Simulation summary

ZnMgSe₂ in P4̄m2, external pressure of 3 GPa / LC-ωPBE / calculated smallest direct gap: 7.750 eV
2H-WS₂ in P6₃/mmc, +2% (0001) biaxial strain, out-of-plane dimension fixed / vdW-DF3-opt1 / calculated smallest direct gap: 1.561 eV; vs measured: unstrained WS2 (P63/mmc): smallest direct gap = 2.0 eV (300 K, A exciton transition energy, exciton binding not added)
HgMgTe₂ in Pmn2₁, external pressure of 4 GPa / DD-PBE0 / calculated smallest direct gap: 1.594 eV
Al₇N₂P₅ in R3m, keeping the Ga₇N₂P₅ lattice / HISS / calculated smallest direct gap: 1.525 eV
ScAlO3 in R-3 / SCAN / calculated smallest direct gap: 5.083 eV
Al₃GaAs₄ in P3m1 / r2SCAN / calculated smallest direct gap: 1.583 eV; vs measured: Ga0.25Al0.75As (alloy, F-43m): smallest direct gap = 2.42 eV (300 K, Schottky barrier photoresponse)
SiGe in R3̄m / WC / calculated smallest direct gap: 0.609 eV
In2BiSbS2 in Cm, -1% uniaxial strain along [010] / HSE06+D3(BJ) / calculated smallest direct gap: 1.308 eV / energy relative to the unstrained cell: 0.351 meV/atom / uniaxial stress, positive in tension: -0.414 GPa
anatase-type TaNO / HSE06 / calculated smallest direct gap: 3.021 eV; vs measured: TaNO (C2/m): smallest direct gap = 2.59 eV (powder, optical)
Mg₂Cd₂S₃Te in R3m / B3PW91 / calculated smallest direct gap: 1.518 eV
Cd₅S₃Te₂ in I4̄m2, -2.25% strain along [001], no Poisson relaxation / optB88-vdW / calculated smallest direct gap: 0.424 eV
AlGaN₂ in P4̄m2, external pressure of 10 GPa / M05 / calculated smallest direct gap: 5.437 eV